r2SCAN run on Cd3Hg2S4Se (R3m) finished: volume = 26.3 Å³/atom
HSE06 run on Pd2Ag2Zn (I4/mmm) finished: volume = 15.7 Å³/atom
r2SCAN run on Cu2ZnSnS3Se (P1), +2% [010] uniaxial strain finished: volume = 20.7 Å³/atom
r2SCAN run on CaCAs2 (R-3m) finished: volume = 30.1 Å³/atom
PBEsol run on MgZn2O3 (P-3m1) finished: volume = 9.6 Å³/atom
PET-MAD-S 1.6 (machine-learned potential) run on Rh2PdSn (I4/mmm) finished: volume = 15.4 Å³/atom
rVV10 run on Ta3Nb3S4 (Amm2) finished: volume = 18.3 Å³/atom
PET-OMAD-S (machine-learned potential) run on MgHg3Te4 (P-43m) finished: volume = 34.3 Å³/atom
rigid-ion Morse (force field) run on MgCoO2 (P4/mmm) (remark: not the ground state) finished: volume = 9.5 Å³/atom
PET-MAD-S 1.6 (machine-learned potential) run on Nb3Mo5 (Fmmm) finished: volume = 16.5 Å³/atom
r²SCAN+rVV10 run on HfWS2Te2 (P3m1) finished: volume = 24.1 Å³/atom
r2SCAN run on vacancy-ordered double perovskite caesium hafnium iodide finished: volume = 45.7 Å³/atom [expt.: volume 43.46 Å³/atom (diffraction)]
r2SCAN run on InGaN2 (Cm) finished: volume = 13.4 Å³/atom
PET-OMat-S (machine-learned potential) run on B5NAs4 (Imm2) finished: volume = 12.2 Å³/atom
r2SCAN run on CrRh4 (I4/mmm) finished: volume = 13.3 Å³/atom
r2SCAN run on LiTiRhPb (F-43m), +0.5% [001] uniaxial strain finished: volume = 16.1 Å³/atom
PBEsol run on Cs4I3F (Pm-3m) finished: volume = 51.5 Å³/atom
PBEsol run on TiS2 (P42/mnm) finished: volume = 18.9 Å³/atom [expt.: TiS2 (C2/m): volume 39.12 Å³/atom (diffraction)]
MACE-MPA-0 (machine-learned potential) run on CdZn3Se4 (Pmm2) finished: volume = 25.2 Å³/atom
r2SCAN run on SrPtSn3 (Fmm2) finished: volume = 26.3 Å³/atom
rev-vdW-DF2 run on Ni6HfAl (P-6m2) finished: volume = 12.0 Å³/atom
r²SCAN+D3(BJ) run on HfTiS2Se2 (P-3m1) finished: volume = 22.0 Å³/atom
BLYP run on Y4ZnGa3 (P4/mmm) finished: volume = 23.9 Å³/atom
SOGGA11 run on half-Heusler ErPtBi finished: volume = 25.4 Å³/atom
PBEsol run on K2HOCl (P21/m) finished: volume = 20.5 Å³/atom
SevenNet-0 (machine-learned potential) run on TiNbMn4 (F-43m) finished: volume = 13.0 Å³/atom
LDA run on alpha-alane finished: volume = 7.8 Å³/atom [expt.: AlH3 (Pnnm): volume 9.52 Å³/atom (293 K, diffraction)]
r2SCAN run on BGa2As2Sb (P3m1) finished: volume = 21.2 Å³/atom
BEEF-vdW run on Rh2InSn3 (Fmm2) finished: volume = 20.6 Å³/atom
PBEsol run on HgMoN2 (P63mc) finished: volume = 12.2 Å³/atom
PET-MAD-S 1.6 (machine-learned potential) run on LuNa2GaS4 (I-4) finished: volume = 25.8 Å³/atom
PBEsol run on NbPd (Pmma) finished: volume = 15.8 Å³/atom